compound & space group & system & functional & remark & result & experimental value \\
\hline
monoclinic KSc$_{2}$NbO$_{6}$ & C2/m & - & GGA-PBEsol & doubtful & directionally averaged hole effective mass (harmonic mean) 2.358 m_0 & - \\
α-UCdO$_{4}$ & - & (0001) biaxial strain, ε = +4.5% & PBEsol+D3(BJ) & without LO-TO splitting & top zone-centre optical mode 674 cm⁻¹ & - \\
hexagonal LaAuSn & P6$_{3}$mc & - & GGA-PBEsol & - & volume 25.2 Å³/atom & - \\
tetragonal Hg$_{2}$Cd$_{5}$S$_{7}$ & I-4m2 & - & optB88-vdW & doubtful: it includes the strain energy of another functional's geometry & ΔE$_{f}$ -0.57 eV/atom & - \\
HfTa2WO10 & P4 & at 10 GPa & SCAN & - & conduction-band effective mass 2.75 m_0 & - \\
tetragonal Ir$_{5}$Sn$_{2}$ & P4/mmm & - & MACE-MPA-0 (machine-learned potential) & - & lowest q = 0 optical phonon frequency ν$_{opt}$ (minus sign if imaginary) 54.16 cm⁻¹ & - \\
BaSr3O8 & Pmm2 & +1.12% shear strain between [001] and [100] & GGA-PBEsol & - & calculated bandgap energy 2.42 eV & - \\
trigonal Be$_{3}$Hg$_{2}$Zn$_{3}$S$_{8}$ & P3m1 & - & HSE & - & mass density 4.792 g/cm3; average distance from each atom to its closest neighbor 2.232 Å; unit cell dimension a 3.745 Å; cell length c 25.12 Å; mean bond length between the Be site and its 4 nearest neighbours 2.204 Å & - \\
2H-WSSe & - & - & r2SCAN+rVV10 & - & c$_{33}$ 52.64 GPa; c$_{44}$ 15.93 GPa; isotropic Poisson ratio (VRH) 0.200 & - \\
orthorhombic Zr$_{2}$WReS$_{8}$ & Pmm2 & +1.5% shear deformation between [100] and [001] & r2SCAN+rVV10 & - & mean density of states in a window of roughly ±0.4 eV centred on E$_{F}$ 0.357 states/eV per atom; E$_{strain}$ 0.617 meV/atom; shear stress component 0.678 GPa & - \\
tetragonal XeCl$_{2}$ & I4/mmm & - & rVV10 & doubtful: two programs disagree under rVV10 & calculated lowest direct band-gap energy E$_{dir}$ 2.361 eV & - \\
cubic Cs$_{2}$KGaF$_{6}$ & Fm-3m & - & MN15-L & - & calculated lowest direct band-gap energy E$_{dir}$ 7.230 eV & - \\
Cd3Mg3S2Te4 & P3m1 & - & GGA-PBEsol & - & volume 30.2 Å³/atom & - \\
hexagonal KVSe$_{2}$ & P6$_{3}$/mmc & using the KNbSe$_{2}$ cell parameters & GGA-PBEsol & - & bulk modulus B 45 GPa & - \\
monoclinic Co$_{3}$Ag$_{2}$Cu & C2/m & using the Co$_{3}$Pt$_{2}$Cu cell parameters & vdW-DF-cx & - & total magnetic moment per atom 0.79 μB per atom & - \\
monoclinic PdAuAl$_{2}$ & C2/m & - & PET-MAD-S 1.6 (machine-learned potential) & - & isotropic shear modulus μ (Hill approximation) 43.82 GPa; VRH Young's modulus 115.9 GPa; total energy with respect to the P-3m1 structure -123.5 meV/atom; isotropic Poisson ratio (VRH) 0.322; polycrystalline P-wave velocity 4.251 km/s; v$_{t}$ (polycrystal) 2.178 km/s & - \\
MnNiP & P4/nmm & - & RPA@PBEsol & doubtful: it includes the strain energy of another functional's geometry & ΔE$_{f}$ -0.49 eV/atom & - \\
trigonal Cd$_{3}$Be$_{5}$S$_{4}$Se$_{4}$ & P3m1 & pressurized to 4 GPa & GGA-PBEsol & - & directionally averaged hole effective mass (harmonic mean) 0.352 m_0 & - \\
Ca2CoO3 & C2/m & - & rigid-ion Morse (force field) & not the ground state & Debye temperature from elastic constants 569.6 K & - \\
rhombohedral MgZn$_{4}$S$_{3}$Te$_{2}$ & R3m & - & GGA-PBEsol & doubtful: the gap is so narrow that the bands may be inverted & conduction-band effective mass 0.13 m_0 & - \\
orthorhombic Ta$_{2}$Ag & Fmmm & - & PET-OMAD-S (machine-learned potential) & - & volume 17.2 Å³/atom & - \\
PbBiSe2F & P4/nmm & - & r²SCAN & - & median optical transition energy 2.437 eV & - \\
orthorhombic Al$_{8}$P$_{7}$As & Fmm2 & - & MGGAC & - & calculated bandgap energy 2.29 eV & - \\
PdTl6 & P4/mmm & on the lattice of PdIn6 & HSE & - & mean density of states in a window of roughly ±0.2 eV centred on E$_{F}$ 0.368 states/eV per atom & - \\
orthorhombic In$_{3}$GaAs$_{2}$Sb$_{2}$ & Pmm2 & (001) biaxial strain, ε = +3% & GAM & - & E$_{strain}$ 10.24 meV/atom; mean in-plane normal stress in the tension-positive convention 1.606 GPa & - \\
RaO & P63/mmc & - & MS0 & - & strong optical absorption onset E$_{onset}$ at 10 μm⁻¹ 3.972 eV; 589 nm reflectivity 14.03 %; n at 589 nm 2.197; extinction coefficient at 589 nm 0.000; n at 193 nm 2.217; extinction coefficient at 193 nm 1.185 & - \\
monoclinic CuSnCl$_{3}$ & Pm & - & GGA-PBEsol & - & lowest q = 0 optical phonon frequency ν$_{opt}$ (minus sign if imaginary) 30.18 cm⁻¹ & - \\
trigonal CrVZrN$_{3}$ & P3m1 & - & GGA-PBEsol & without LO-TO splitting & top zone-centre optical mode 600 cm⁻¹ & - \\
Zr2VAl3 & R-3m & spins alternating (0001) planes & GGA-PBEsol & - & total magnetic moment per atom 0.00 μB per atom & - \\
powellite (CaMoO$_{4}$) & - & - & PET-OMat-S (machine-learned potential) & - & volume 13.4 Å³/atom & volume 12.99 Å³/atom (298 K, diffraction) \\
rhombohedral LuBiO$_{2}$ & R-3m & - & SevenNet-l3i5 (machine-learned potential) & - & lowest q = 0 optical phonon frequency ν$_{opt}$ (minus sign if imaginary) 42.03 cm⁻¹ & - \\
Ni2ZrTi & C2/m & at 2.5 GPa & MACE-MPA-0 (machine-learned potential) & - & volume 15.1 Å³/atom & - \\